Simulation summary

Na1 O6 Os1 Pr2 (No. 14) was studied in r²SCAN, where its volume equals 13.2 Å³/atom. Measurements on it find a volume of 13.06 Å³/atom (294 K, diffraction).
Within r²SCAN, K2C3O3N3H (No. 63) is found to have a volume of 12.4 Å³/atom. In experiments on it, the volume is 12.45 Å³/atom (293 K, diffraction).
KY2CuS4 (Cmcm) (at 300 K) was studied in r²SCAN, where its lattice thermal conductivity equals 3.2 W/(m K), its isotopically pure lattice thermal conductivity equals 3.2 W/(m K), its lattice thermal conductivity in 100 nm grains equals 2.2 W/(m K), its lattice thermal diffusivity equals 1.9 mm²/s, its isochoric heat capacity equals 1.69 MJ/(m³ K) and its heat capacity weighted anharmonic linewidth percent of frequency equals 2.1.
Within HSE06+SOC, conduction-band electrons in pyrochlore Cd2Ta2O7 is found to have a Seebeck coefficient at 900 K (doping 1e+18 per cm³) of -504 μV/K, a Seebeck coefficient at 900 K (doping 1e+19 per cm³) of -308 μV/K and a Seebeck coefficient at 900 K (doping 1e+20 per cm³) of -133 μV/K.
Cl2 O6 Pb2 Pd1 Se2 (No. 14) was studied in r²SCAN, where its highest polar longitudinal frequency equals 802 cm-1.
As1 Cr1 Ti1 (No. 189) was studied in r²SCAN, where its rms displacement along one axis at 0 K (Ti) equals 0.043 Å, its rms displacement along one axis at 0 K (Cr) equals 0.042 Å and its rms displacement along one axis at 0 K (As) equals 0.037 Å.
N3 Y2 Zr1 (No. 164) was studied in r²SCAN, where its electron phonon coupling lambda equals 0.42, its three lowest branches share of lambda equals 12 %, its superconducting temperature equals 0.94 K, its superconducting temperature anisotropic equals 1.0 K, its superconducting temperature by McMillan's formula equals 1.1 K and its superconducting temperature by Allen and Dynes formula equals 1.1 K.
Within r²SCAN, NaB(OH)4 (P212121) is found to have a highest polar longitudinal frequency of 3752 cm-1.
Br9 Cs3 In2 (No. 194) was studied in r2SCAN and r2SCAN+rVV10, where its highest polar longitudinal frequency equals 223 cm-1.
P-type conduction in Hg1 Mg1 P4 Sn2 (No. 82) was studied in r2SCAN+SOC (remark: The undoped crystal's own electrons and holes change the coefficient by 10 μV/K or more up to 10¹⁸ per cm³ at 900 K, and the second set's often at heavier doping and lower temperature too. Those values hang on the gap, and on giving electrons and holes the same relaxation time. r2SCAN usually makes a gap too narrow. HSE06 gives these bands a gap of 1.33 eV), where its Seebeck coefficient at 600 K (doping 1e+18 per cm³) equals 653 μV/K, its Seebeck coefficient at 600 K (doping 1e+19 per cm³) equals 455 μV/K, its Seebeck coefficient at 600 K (doping 1e+20 per cm³) equals 264 μV/K and its Seebeck coefficient at 600 K (doping 1e+21 per cm³) equals 104 μV/K.
H2 Li1 O3 P1 (No. 33) was studied in r²SCAN, where its highest phonon frequency equals 2758 cm-1, its highest longitudinal phonon frequency at gamma equals 2757 cm-1, its mean phonon frequency equals 781 cm-1, its Debye temperature of the mean phonon frequency equals 1497 K, its widest phonon gap equals 1160 cm-1 and its zero point energy equals 145.2 meV/atom.
Rb2LuScS4 (P-3m1) was studied in r2SCAN+rVV10, where its mean phonon frequency (Rb) equals 89 cm-1, its mean phonon frequency (Lu) equals 108 cm-1, its mean phonon frequency (Sc) equals 197 cm-1 and its mean phonon frequency (S) equals 229 cm-1.